Simulation summary

HZO (space group Pc, No. 7) by GW (G0W0@PBE) => computed direct band gap 5.404 eV
GaAlBN₃ (space group P3m1, No. 156) by HSE06@PBE => computed energy band gap 4.6 eV
W₃MoS₈ (space group P6̄m2, No. 187), +0.75% biaxial strain parallel to (0001) by GFN1-xTB (tight binding) => hole effective mass (harmonic mean over directions) 0.674 m₀, E_strained − E_unstrained 1.374 meV atom⁻¹, mean in-plane stress σ∥ (positive = tensile) 1.671 GPa
In₂GaAlN₄ (space group Cm, No. 8), +2.4% biaxial strain parallel to (001) by GFN1-xTB (tight binding) => E_strained − E_unstrained 7.145 meV atom⁻¹, mean in-plane stress σ∥ (positive = tensile) 3.152 GPa
InGa₃Sb₄ (space group P4̄3m, No. 215) by PET-OMAD-S (machine-learned potential) => arithmetic mean of the Voigt and Reuss shear moduli 25.10 GPa, Hill-averaged Young's modulus 64.07 GPa, second-order elastic constant C11 69.70 GPa, second-order elastic constant C12 36.68 GPa, second-order elastic constant C44 33.25 GPa
La₂YAl₃O₉ (space group Cmmm, No. 65), +1.6% biaxial strain parallel to (001) by PBEsol => hole effective mass (harmonic mean over directions) 0.847 m₀, E_strained − E_unstrained 6.281 meV atom⁻¹, mean in-plane stress σ∥ (positive = tensile) 6.124 GPa
MgFeF₄ (space group Cmmm, No. 65) by PET-OMat-S (machine-learned potential) => min. optical phonon freq. at Γ (imag. as negative) 63.08 cm-1
cubic strontium titanate by GW (G0W0@PBEsol) => computed energy band gap 3.3 eV; vs observed: band gap 3.2 eV (cubic perovskite)
L21 Rh₂CuSn by PET-OMat-S (machine-learned potential) => volume 15 A^3/atom; vs observed: volume 14.51 Å³/atom (diffraction)
YScInN3 (space group I4mm), -1% biaxial strain in the (100) plane by SCAN => computed energy band gap 1.0 eV
SnSi₂ (space group I4/mmm, No. 139) by SCAN => average DOS within approximately ±0.2 eV of the Fermi level 0.443 states/eV per atom, mean Fermi speed 12.66 10⁵ m/s
HfW3Si4 (space group Pmm2) by PET-OMAD-S (machine-learned potential) => volume 15 A^3/atom
Ga₂SeS (space group P6₃mc, No. 186), +2% axial strain in the [11̄00] direction by PBE+D3(BJ) (remark: doubtful) => orientationally averaged electronic relative permittivity εr,∞ 7.226, long-wavelength refractive index n∞ averaged over polarisation directions 2.688; vs observed: unstrained Ga2SeS (alloy, P63/mmc): electronic permittivity 6.21 (single-oscillator fit of optical refractive index)
GaAl₃O₆ (space group Cm, No. 8) by PBE => distance from oxygen to the closest atom in its first coordination shell 1.773 Å, longest O bond length in the first coordination shell 2.087 Å
Mg₄VN₄ (space group P4̄3m, No. 215), +1.2% biaxial strain parallel to (001) by r²SCAN+rVV10 => average DOS within approximately ±0.2 eV of the Fermi level 0.311 states/eV per atom, spin polarization near the Fermi level 100 %, largest atomic spin magnetic moment 1.126 μ_B
L12 Ni₃Fe (space group Pm3̄m, No. 221), -1.5% biaxial strain parallel to (001) by r2SCAN => net magnetic moment μ 1.3 Bohr magnetons per atom; vs observed: unstrained Ni3Fe (Cu3Au type, Pm-3m): saturation moment per atom 1.2 μB (ordered, approximate)